At the WC level, MgScIrSn in F-43m, #216 shows a computed band gap of 0.6 eV.
At the HISS+SOC level, tetragonal LaNbO<sub>4</sub> shows a computed band gap of 6.6 eV. Experimentally, LaNbO4 (C2/c) has an optical gap of 4.35 eV (from a fit that allows for excitons, at an unstated temperature, by diffuse reflectance, on a powder).
According to HSE06, MoSe2 in P63mc has a computed band gap of 0.0 eV. Experimentally, MoSe2 (2H, P63/mmc) has a band gap of 1.16 eV (single crystal, 300 K, FTIR transmission).
At the AK13 level, ordered ZnS<sub>0.25</sub>Te<sub>0.75</sub> in Amm2, #38 shows a computed band gap of 1.7 eV.
At the HSEsol level, PNO in I212121 (-3% biaxial strain in the (010) plane, other dimensions held) shows a computed band gap of 6.4 eV.
At the HSE06 level, BaBiO<sub>2</sub>I in I4mm, #107 shows a computed band gap of 2.9 eV.
According to evGW0@r2SCAN, ordered Ga<sub>0.4</sub>Al<sub>0.6</sub>N in R3m, #160 (ε<sub>biax</sub> = -3.6% in the (0001) plane) has a computed band gap of 4.1 eV. In experiments on Ga0.4Al0.6N (alloy, P63mc), the band gap is 5.0 eV (film, 10 K, band-edge photoluminescence peak).
At the r2SCAN level, InAl<sub>2</sub>N<sub>3</sub> in Imm2, #44 (ε<sub>biax</sub> = -0.5% in the (010) plane) shows a computed band gap of 2.2 eV.
At the HSE06 level, CaMg<sub>5</sub>P<sub>4</sub> in P-3m1, #164 shows a computed band gap of 2.0 eV.
According to HSE06, MnAg<sub>2</sub>SnTe<sub>4</sub> in I-42m, #121 (remark: doubtful) has a computed band gap of 0.6 eV.
According to r2SCAN+D3(BJ)-ATM, Rb<sub>2</sub>H<sub>2</sub>Te in C2/c, #15 (under biaxial strain of +1.6% in the (100) plane, other dimensions fixed) has a computed band gap of 3.5 eV.
According to HISS, Hf<sub>2</sub>SnPtSe<sub>8</sub> in P3m1, #156 has a computed band gap of 0.9 eV.
According to LDA, β-Ga<sub>2</sub>Se<sub>3</sub> in Cc, #9 (under biaxial strain of +4.5% in the (010) plane, other dimensions fixed) has a computed band gap of 0.9 eV. In the lab, unstrained Ga2Se3 (β, Cc) shows a band gap of 1.98 eV (300 K, indirect, optical absorption).
At the HSE06 level, Cu3Mn in R-3m (remark: not the ground state) shows a computed band gap of 0.0 eV.
According to RS-DDH, Sr2LaNbO6 in Fm-3m has a computed band gap of 5.2 eV.
At the DD-r2SCANH level, La<sub>3</sub>Tl<sub>3</sub>S<sub>3</sub>TeSe<sub>2</sub> in Cm, #8 (+3.6% shear deformation between [100] and [010]) shows a computed band gap of 2.7 eV.